First-principles data

Crystal	Symmetry	Case	Theory	Remark	Cell volume per atom [A^3/atom]	measured
orthorhombic diniobium pentoxide (Nb2O5)	#65	uniaxial [001] strain of -1%	r²SCAN	-	13.7	unstrained Nb2O5 (C2/c): volume 11.91 Å³/atom (diffraction)
cubic ZnCr3N	#221	-	GGA-PBE	doubtful: a missing or small moment may come from starting with too little spin, or none	11.1	-
Li2Ge2O5	Ccc2	-	SevenNet-l3i5 (machine-learned potential)	-	13.1	-
rhombohedral AlInO3	#155	uniaxial [1-100] strain of +1.5%	GGA-PBEsol	-	10.6	-
monoclinic Cd6S3Se2Te	#8	uniaxial [010] strain of +1.6%	PET-MAD-S 1.6+D3(BJ) (machine-learned potential)	-	27.6	-
tetragonal Hg6CdCaS8	#111	at 2 gigapascals	SevenNet-0 (machine-learned potential)	-	26.5	-
tetragonal ordered Zr0.4Ti0.6N	#139	under biaxial strain of -0.75% in the (001) plane	PET-MAD-S 1.6 (machine-learned potential)	-	10.6	-
monoclinic PtSTe	#8	Pm ordered phase, 50% dissimilar pairs	PBE+D3(BJ)	-	20.2	-
monoclinic PtTi3Si4	#6	under biaxial strain of +1% in the (001) plane	PET-OMAD-S (machine-learned potential)	-	14.5	-
hexagonal V3NbTa2N6	#174	under biaxial strain of +1% in the (0001) plane	GGA-PBEsol	-	10.5	-
monoclinic ordered Si0.5Ge0.5	#15	at 2 gigapascals	GGA-PBE	-	21.6	-
trigonal ZrSiC2	#156	under biaxial strain of -1.6% in the (0001) plane	PET-OMat-S (machine-learned potential)	-	13.2	-